Simulation summary

Task: estimate the LDA result for HfZr4N5 [R-3m, no. 166] (remark: doubtful: it includes the strain energy of another functional's geometry).
Answer: formation energy -2.39 eV per atom

Measurements on ScN (Fm-3m) find a bulk modulus of 221 GPa (powder, synchrotron XRD in a diamond anvil cell to 53.9 GPa).
Task: estimate the PBE result for zinc-blende scandium mononitride [F-43m, no. 216].
Answer: bulk modulus B0 140 GPa

Q: What does PET-OMat-S (machine-learned potential) give for Ge5STe4 [I4/mmm, no. 139] (under 4 GPa pressure)?
A: The atomic volume is 24.1 Å3/atom.

Task: estimate the PET-OMAD-S (machine-learned potential) result for Hf2NbTa2C5 [Imm2, no. 44] (sheared by +2.25% between the [100] and [001] axes).
Answer: E_strained − E_unstrained 4.395 meV/atom and shear stress 5.496 GPa

Task: estimate the SevenNet-l3i5 (machine-learned potential) result for NaBiO2 [P4mm] (remark: doubtful: it relaxed to a cell whose proportions differ from the given one's by over 8%).
Answer: C11 48.88 GPa, C12 108.7 GPa, C13 11.23 GPa, C33 14.60 GPa and C44 7.84 GPa

Task: estimate the HSE06 result for a sheet of SnGeO4 (+1.6% uniaxial strain along a shortest lattice vector).
Answer: ionisation energy 9.64 eV

Q: What does revPBE give for LaLu2ScO6 [P3m1, no. 156] (remark: doubtful: it includes the strain energy of another functional's geometry)?
A: The formation energy is -3.17 eV per atom.

Task: estimate the PBE result for Co3Pd5Ni2 [P3m1, no. 156] (under 2.5 GPa pressure).
Answer: atomic volume 13.2 Å3/atom

In experiments on Lu2O3 (cubic, Ia-3), the band gap is 5.8 eV.
Q: What does GW (G0W0@PBE) give for hexagonal lutetium(III) oxide (remark: doubtful: the result may have an error that comes from the set-up or the analysis)?
A: The computed Eg (direct) is 4.198 eV.

Task: estimate the PBEsol result for B2 GdAg [Pm-3m].
Answer: magnetic moment 3.59 μB/atom

Q: What does PBEsol give for PtPdSi [P3m1] (+3% shear strain between [1-100] and [0001])?
A: The density of states N(E) averaged over approximately EF ± 0.2 eV is 0.281 states/eV per atom.

Task: estimate the WC result for BaPbCl6 [R-3m, no. 166].
Answer: lowest optical phonon frequency at Γ (imaginary shown as negative) -59.13 cm-1

Q: What does PBEsol give for TiNb5W2C4 [Pm, no. 6] (+0.8% uniaxial deformation along [001])?
A: The atomic volume is 13.2 Å3/atom.

Experimentally, NbSe2 (P63/mmc) at ambient pressure has a plasma energy of 2.71 eV (in the basal plane, conductivity sum rule to 8) and a plasma energy of 1.21 eV (along c, conductivity sum rule to 8).
Task: estimate the PBE+D3(BJ) result for NbSe2 [P63/mmc] (at 2 GPa).
Answer: density of states N(E) averaged over approximately EF ± 0.2 eV 0.819 states/eV per atom, isotropically averaged Drude plasma energy 3.225 eV, in-plane Drude plasma frequency 3.627 eV, Drude plasma energy ħω_p along the c axis 2.211 eV, orientationally averaged ρλ figure of merit 14.78 10⁻¹⁶ Ω m² and basal-plane resistivity scaling figure of merit (ρ0λ) 11.70 10⁻¹⁶ Ω m²

Task: estimate the PBEsol result for zinc-blende germanium carbide [F-43m, no. 216] ((001) plane strained biaxially by -2%).
Answer: crystal density 6.075 g/cm3, average nearest-neighbour interatomic distance 1.959 Å, shortest Ge–neighbor distance in the first coordination shell 1.959 Å, longest Ge bond length in the first coordination shell 1.959 Å and out-of-plane strain normal to (001) 1.378 %

Task: estimate the optB88-vdW result for RbPbI2Br [Pmmm, no. 47] (under 3 GPa pressure).
Answer: atomic volume 39.0 Å3/atom